Q: What does LDA give for In2GaAlAs4 (space group I-4) (on the lattice of In2GaAlP4) (remark: doubtful: the result may owe much to the strain of another method's geometry)?
A: The calculated smallest valence-to-conduction band gap at the same k-point is 0.874 eV.

Task: estimate the HSE06+D3(BJ) result for 3R-WS2 (space group No. 160) (+2.4% uniaxial strain along [1-100]).
Answer: calculated smallest valence-to-conduction band gap at the same k-point 2.205 eV
Experimentally, unstrained WS2 (3R, R3m) has a smallest direct gap of 2.06 eV (77 K, A exciton transition energy, exciton binding not added).

Q: What does HSE06 give for Na2LiAg3C6 (space group No. 155)?
A: The calculated smallest valence-to-conduction band gap at the same k-point is 3.550 eV.

Task: estimate the OFR2 result for Lu2In2GaN5 (space group No. 166).
Answer: calculated smallest valence-to-conduction band gap at the same k-point 1.303 eV

Task: estimate the evGW@r2SCAN result for ordered Zn0.5Cd0.5Se (space group No. 8) (at 1 GPa).
Answer: calculated smallest valence-to-conduction band gap at the same k-point 2.249 eV
Experiment gives Zn0.5Cd0.5Se (alloy, F-43m) at ambient pressure a band gap of 2.1 eV (experimental value quoted from Adachi's 2009 compilation).

Task: estimate the HSE06 result for MgCdSSe (space group No. 156).
Answer: calculated smallest valence-to-conduction band gap at the same k-point 2.226 eV

Q: What does PBEsol give for CsNaPH (space group No. 156)?
A: The calculated smallest valence-to-conduction band gap at the same k-point is 1.360 eV.

Q: What does PBEsol give for MgSe (space group No. 160) (+2% uniaxial strain along [1-100])?
A: The calculated smallest valence-to-conduction band gap at the same k-point is 2.446 eV.
Experimentally, unstrained MgSe (zinc blende, F-43m) has a band gap of 4.05 eV (300 K).

Task: estimate the HSE06 result for CdZnSSe (space group No. 186) (on the lattice of MgZnSSe).
Answer: calculated smallest valence-to-conduction band gap at the same k-point 2.472 eV
When Cd0.5Zn0.5S0.5Se0.5 (wurtzite, P63mc) is measured, the band gap is 2.43 eV (film, 300 K, optical transmission).

Q: What does HISS give for cubic BaSi2 (+1% biaxial strain in the (111) plane)?
A: The calculated smallest valence-to-conduction band gap at the same k-point is 0.508 eV, the energy difference ΔE with respect to the unstrained lattice is 2.249 meV per atom and the mean biaxial stress (tension positive) is 1.409 GPa.
When BaSi2 (Pnma) is measured, the smallest direct gap is 1.39 eV (film, 500 nm, 295 K, direct absorption edge from photocurrent spectrum).

Task: estimate the TM result for ZrTe2S6 (space group No. 12) (-3% biaxial strain in the (001) plane, other dimensions held).
Answer: calculated smallest valence-to-conduction band gap at the same k-point 0.810 eV

Q: What does HSE06 give for CaSc2HfO6 (space group R-3)?
A: The calculated smallest valence-to-conduction band gap at the same k-point is 6.316 eV.

Q: What does PBE0 give for Mg2Zn3SSe4 (space group No. 160) (+0.8% biaxial strain in the (10-10) plane)?
A: The calculated smallest valence-to-conduction band gap at the same k-point is 3.212 eV, the energy difference ΔE with respect to the unstrained lattice is 0.952 meV per atom and the mean biaxial stress (tension positive) is 0.802 GPa.

Task: estimate the SOGGA11-X result for BaCaS2 (space group R-3m) (on the lattice of SrCaS2).
Answer: calculated smallest valence-to-conduction band gap at the same k-point 5.216 eV

Q: What does LDA give for S (space group No. 67) (at 1.5 GPa)?
A: The calculated smallest valence-to-conduction band gap at the same k-point is 0.621 eV.

Task: estimate the DD-r2SCANH result for Bi4Sb2S3 (space group No. 164) (+0.75% biaxial strain in the (0001) plane).
Answer: calculated smallest valence-to-conduction band gap at the same k-point 0.844 eV